Computed values

cristobalite-type BPO4 (I-4) was studied in HSE06, where its electronic part of the relative permittivity (εel) equals 2.49, its n equals 1.58, its n_max − n_min equals 0.006, its sub-bandgap reflectance equals 0.050 and its αe equals 4.99 Å³ per formula unit. Experimentally, BPO4 (I-4) has an electronic permittivity of 2.7 (tetragonal I-4, single crystal, in the basal plane, 300 K, FTIR reflectivity), a refractive index of 1.597 (high-cristobalite type, at 589 nm, mean index) and a size of the birefringence of 0.0052 (at 1014 nm).
CdZnO2 (P3m1) was studied in r2SCAN, where its electronic part of the relative permittivity (εel) equals 6.04, its ionic dielectric constant ε_ion equals 5.39, its n equals 2.46, its n_max − n_min equals 0.027, its sub-bandgap reflectance equals 0.178 and its αe equals 8.33 Å³ per formula unit.